Calculated properties

## AcAgSe2 (R-3m, #166)
r²SCAN+rVV10 results
calculated VBM–CBM gap: 1.90 eV

## AlZnLiF6 (P-31c, #163)
r²SCAN results
volumetric mass density: 3.95 g/cc
atomisation energy per atom: 4.62 eV atom⁻¹

## WZnO4 (P3121, #152)
r²SCAN results
volume per atom: 18.1 Å³ per atom
experiment: WZnO4 (P2/c): volume = 11.07 Å³/atom (293 K, diffraction)

## Cd3Bi6Te2Cl8 (C2/m, #12)
r²SCAN+rVV10 results
volumetric mass density: 6.19 g/cc
energy relative to the most stable decomposition products: 46 meV/atom
atomisation energy per atom: 2.69 eV atom⁻¹